SiC (I212121), -0.5% biaxial strain in the (001) plane by PET-OMAD-S (machine-learned potential) → mean atomic volume 11 Å³ per atom [experiment: unstrained SiC (51-layer polytype, R3m): volume 10.34 Å³/atom (diffraction)]
BaIn2Te3Se (C2) by MACE-MPA-0 (machine-learned potential) → mean atomic volume 38 Å³ per atom
Ag<sub>2</sub>Au (Cmcm) by r2SCAN meta-GGA → density of states within about 0.2 eV of the Fermi energy 0.269 states/eV per atom, ħω_p (directional average) 8.040 eV, directionally averaged resistivity–mean free path product 9.833 10⁻¹⁶ Ω m²
NbTe<sub>3</sub>Se<sub>8</sub> (C2/m) by r2SCAN+D3(BJ) → density 5.748 g/cm³, mean distance to the closest neighbouring atom 2.687 Å, unit-cell parameter a 11.88 Å, b-axis lattice constant 7.952 Å, length of lattice vector c 6.773 Å, conventional-cell β 90.52 deg
LaGaSeS (Pm) by HSE06 hybrid DFT → E<sub>f</sub> -1.6 eV/atom
Rb2MgCdF6 (Fm-3m) by vdW-DF-C09 → G<sub>H</sub> 33.16 GPa, E<sub>VRH</sub> 84.94 GPa, elastic stiffness constant C<sub>11</sub> 126.8 GPa, elastic stiffness constant C<sub>12</sub> 33.47 GPa, elastic stiffness constant C<sub>44</sub> 26.30 GPa
tin carbide (P4<sub>2</sub>/mnm), under uniaxial strain of +1% in the [001] direction, other dimensions fixed by r2SCAN+D3(BJ)-ATM (remark: doubtful) → average high-frequency dielectric constant 8.928, orientationally averaged refractive index in the long-wavelength limit 2.988
Ir2AlGa (Fm-3m), on the lattice of Ir2ZnGa by WC → theoretical energy band gap 0.0 eV